## tetragonal Pt₂CuSn [I4/mmm]
DFT (r2SCAN) results
shear modulus: 57 GPa
Young's modulus: 156 GPa

## monoclinic Fe₇Ni₃ [C2/m]
PBEsol+DMFT at 600 K with a fixed double counting, paramagnetic results
paramagnet's gap by DMFT: 0.0 eV
largest instantaneous local moment along one axis by DMFT: 2.57 μB
lasting local moment by DMFT: 2.22 μB

## tetragonal Ti₃FeAs₂ [P-4m2]
DFT (r2SCAN) results
bulk modulus: 146 GPa

## Ag3PSe4 [Pmn21]
r²SCAN+rVV10 results
formation energy: -0.14 eV/atom

## orthorhombic ZrMnSi₂ [Immm]
DFT (r2SCAN) results
density: 5.67 g/cm³
energy above competing phases: 8 meV/atom
cohesive energy: 5.21 eV/atom
states at Fermi level: 0.36 per eV per atom

## tetragonal RbPrMn₄P₄ [P4/mmm]
DFT (r2SCAN) results
density: 4.65 g/cm³
energy above competing phases: 1 meV/atom
states at Fermi level: 0.14 per eV per atom

## α-molybdenum disilicide [I4/mmm], temperature: 300
DFT (r2SCAN) results
share of the heat-carrying phonons' scattering that is by four-phonon collisions at 300 K by the Boltzmann equation in r2SCAN: 7.0 %
free path beyond which half of the heat is carried at 300 K by the Boltzmann equation in r2SCAN: 44.5 nm

## hexagonal aluminum iodate [P6₃]
DFT (r2SCAN) results
formation energy: -0.86 eV/atom

## orthorhombic Rb₂AgNbSe₄ [Fddd]
r²SCAN+rVV10 results
density: 4.52 g/cm³
energy above competing phases: -26 meV/atom
cohesive energy: 3.88 eV/atom

## SnTe [Cmcm]
r²SCAN+rVV10 results
bulk modulus: 30 GPa
experiment: SnTe (cubic, Fm-3m): bulk modulus 43.3 GPa (single crystal, 250 K, from single-crystal elastic constants)

## orthorhombic phosphoryl bromide [Pnma], (010) slab
r²SCAN+rVV10 results
ionization potential: 7.08 eV

## arsenopyrite iron sulfarsenide
DFT (r2SCAN) results
calculated least direct gap: 1.00 eV
calculated band gap with spin-orbit coupling: 0.82 eV
experiment: band gap 0.78 eV

## Ag6ZnAl [P-6m2], compare: mixture
PBEsol against the same mixture relaxed again results
energy in PBEsol above the mixture of its competing phases: 22 meV per atom

## rhombohedral Ca₃Mg₂Ni₁₃ [R-3m]
DFT (r2SCAN) results
formation energy: -0.11 eV/atom

## orthorhombic Hf₄BN₂ [Cmcm]
DFT (r2SCAN) results
formation energy: -1.33 eV/atom

## B2 TiCo
OFR2 results
formation energy: -0.45 eV/atom
experiment: formation enthalpy -82.6 kJ/mol (298 K, direct synthesis calorimetry)